{"compound": "Co3Zn2O8", "space_group": "P-1", "method": "r2SCAN+U", "bulk modulus B0 [GPa]": 166}
{"compound": "C14H12O8S4", "space_group": "P-1", "method": "r2SCAN+rVV10", "bulk modulus B0 [GPa]": 14}
{"compound": "ZnSnB2O6", "space_group": "R-3", "method": "r²SCAN", "bulk modulus B0 [GPa]": 170}
{"compound": "W2ZrO8", "space_group": "P2_13", "method": "r²SCAN", "bulk modulus B0 [GPa]": 100, "observed": "bulk modulus 104.3 GPa (0 K, resonant ultrasound)"}
{"compound": "TiCuAl2", "space_group": "P4/mmm", "method": "r²SCAN", "bulk modulus B0 [GPa]": 127}
{"compound": "Zn3Au4Mn", "space_group": "P4/mmm", "method": "r²SCAN", "bulk modulus B0 [GPa]": 131}
{"compound": "Y2NiMnO6", "space_group": "P21/c", "method": "r2SCAN+U", "bulk modulus B0 [GPa]": 194}
{"compound": "BiCu2Pd8", "space_group": "C2/m", "method": "r²SCAN", "bulk modulus B0 [GPa]": 163}
{"compound": "SrS2", "space_group": "C2/c", "method": "r2SCAN+rVV10", "bulk modulus B0 [GPa]": 46}
{"compound": "Rh2CrO6", "space_group": "P4_2/mnm", "method": "r²SCAN", "bulk modulus B0 [GPa]": 252}
{"compound": "Ti3ON3", "space_group": "I-43m", "method": "r²SCAN", "bulk modulus B0 [GPa]": 176}
{"compound": "hexagonal Gd2O2S", "method": "r²SCAN", "bulk modulus B0 [GPa]": 121}
{"compound": "(NH4)2PaF7", "space_group": "P21/c", "method": "r2SCAN+rVV10", "bulk modulus B0 [GPa]": 40}
{"compound": "Ga2CuAsS2", "space_group": "I-4m2", "method": "r²SCAN", "bulk modulus B0 [GPa]": 80}
{"compound": "Mo5W4", "space_group": "I4/mmm", "method": "r²SCAN", "bulk modulus B0 [GPa]": 295}
{"compound": "AlIr2Zr2", "space_group": "Immm", "method": "r²SCAN", "bulk modulus B0 [GPa]": 185}
{"compound": "Ru5MgSc4", "space_group": "P4/mmm", "method": "r²SCAN", "bulk modulus B0 [GPa]": 145}
{"compound": "Zn2PtBa2", "space_group": "C2/m", "method": "r²SCAN", "bulk modulus B0 [GPa]": 31}
{"compound": "Sr3Mn2ScO9", "space_group": "P-3m1", "method": "r2SCAN+U", "bulk modulus B0 [GPa]": 167}
{"compound": "Ti7Ga2O6", "space_group": "C2/m", "method": "r²SCAN", "bulk modulus B0 [GPa]": 180}
{"compound": "Fe2YBaO5", "space_group": "Pmma", "method": "r2SCAN+U", "bulk modulus B0 [GPa]": 141}
{"compound": "Sc2MgCu3", "space_group": "P-3m1", "method": "r²SCAN", "bulk modulus B0 [GPa]": 89}
{"compound": "Zn2V5", "space_group": "I4/mmm", "method": "r²SCAN", "bulk modulus B0 [GPa]": 131}
{"compound": "Ir2FeGe4", "space_group": "C2/m", "method": "r²SCAN", "bulk modulus B0 [GPa]": 104}
{"compound": "AuRh2Ti", "space_group": "P4/mmm", "method": "r²SCAN", "bulk modulus B0 [GPa]": 223}
{"compound": "Ir5Sc", "space_group": "Cmmm", "method": "r²SCAN", "bulk modulus B0 [GPa]": 292}
{"compound": "Ni6Ca2P3", "space_group": "P-62m", "method": "r²SCAN", "bulk modulus B0 [GPa]": 130}
{"compound": "PtRh4Ca2B4", "space_group": "Fmmm", "method": "r²SCAN", "bulk modulus B0 [GPa]": 177}
{"compound": "Zr2Co2Si", "space_group": "C2/c", "method": "r²SCAN", "bulk modulus B0 [GPa]": 169}
{"compound": "Ru2SrBP", "space_group": "I4mm", "method": "r²SCAN", "bulk modulus B0 [GPa]": 95}
{"compound": "Rh4Hf3Si4", "space_group": "Immm", "method": "r²SCAN", "bulk modulus B0 [GPa]": 206}
{"compound": "Ag6TlF12", "space_group": "R-3", "method": "r²SCAN", "bulk modulus B0 [GPa]": 65}